Computed values

crystal & space group & method & volume [A^3/atom] & measured \\
\hline
ordered Sc$_{0.5}$In$_{0.5}$N & No. 123 & DFT-PBEsol & 11.9 & - \\
GeCSi6 & Cm & PET-OMat-S (machine-learned potential) & 18.0 & - \\
In$_{6}$PN$_{5}$ & No. 157 & MACE-MPA-0 (machine-learned potential) & 17.4 & - \\
rock-salt ScN & - & DFT-PBE & 11.5 & volume = 10.94 Å³/atom (diffraction) \\
ScLi$_{3}$ & No. 221 & DFT (r2SCAN) & 21.7 & - \\
KNaTaNbO6 & Pmmm & revPBE & 13.0 & - \\
orthorhombic Na4 O8 S1 Se1 & F222, orthorhombic & DFT (LDA) & 12.6 & - \\
monoclinic NiP$_{2}$ & - & DFT-PBEsol & 14.2 & volume = 14.50 Å³/atom (diffraction) \\